1. AuSbS2 (Pnma): MACE-MPA-0+D3(BJ) (machine-learned potential) volume 23 Å³ per atom
2. Al$_{5}$BNP$_{3}$As$_{2}$ (No. 6), (100) in-plane biaxial strain of +2%: PBEsol volume 18 Å³ per atom
3. Ta$_{3}$MoN$_{2}$ (No. 156): HSE06 volume 13 Å³ per atom
4. InAl3As4 (I4/mmm): GFN1-xTB (tight binding) volume 17 Å³ per atom
5. LaCuN$_{3}$ (No. 166): AM05 volume 12 Å³ per atom
6. Zr$_{6}$NiGa$_{2}$ (No. 189): GAM volume 20 Å³ per atom
7. La$_{2}$CuSn$_{6}$ (No. 38), (001) in-plane biaxial strain of +2%: PBEsol volume 27 Å³ per atom
8. LiScNiSi (No. 216): MACE-MPA-0 (machine-learned potential) volume 13 Å³ per atom
9. GaBN2 (P3m1): WC volume 9 Å³ per atom
10. CrNi$_{2}$ (No. 62): r²SCAN volume 11 Å³ per atom
11. SrRuFeO$_{6}$ (No. 163): MACE-MPA-0 (machine-learned potential) volume 14 Å³ per atom
12. Sr$_{4}$PbO$_{5}$ (No. 79): PBEsol volume 17 Å³ per atom
13. ordered Mg$_{0.5}$Cd$_{0.5}$Pt$_{2}$Ga (No. 65): r²SCAN volume 15 Å³ per atom
14. Nb$_{2}$Mo$_{5}$ (No. 12), (001) in-plane biaxial strain of -1.5%: PBEsol volume 16 Å³ per atom
15. Co$_{4}$Ga$_{3}$Ge (No. 146): PBEsol volume 12 Å³ per atom
16. C6Cl2N2S4 (P21/c), +2.4% biaxial strain in the (001) plane: rVV10 volume 17 Å³ per atom [lab value: unstrained C6Cl2N2S4 (P21/c): volume = 16.90 Å³/atom (293 K, diffraction)]
17. Rb$_{2}$HgF$_{6}$ (No. 225), +0.8% axial strain in the [001] direction: PBEsol volume 18 Å³ per atom
18. UAgP2 (I4/mmm): LDA (remark: doubtful) volume 17 Å³ per atom
19. ordered Ba$_{0.2}$Ca$_{0.8}$Te$_{0.6}$Se$_{0.4}$ (No. 8), (010) in-plane biaxial strain of -1.2%: PBEsol volume 30 Å³ per atom
20. HfNb$_{2}$CrC$_{4}$ (No. 12): PBEsol volume 11 Å³ per atom
21. Ca2CdPt4Ge3 (P-4m2): r²SCAN volume 19 Å³ per atom
22. Ca$_{3}$SiO (No. 74), -1% axial strain in the [100] direction: LDA volume 19 Å³ per atom [lab value: unstrained Ca3SiO (Pnma): volume = 20.98 Å³/atom (diffraction)]
23. La4SiSbTe2 (Imma, #74): SevenNet-0 (machine-learned potential) volume 34 Å³ per atom
24. Ga$_{6}$PAs$_{5}$ (No. 5): PBEsol volume 22 Å³ per atom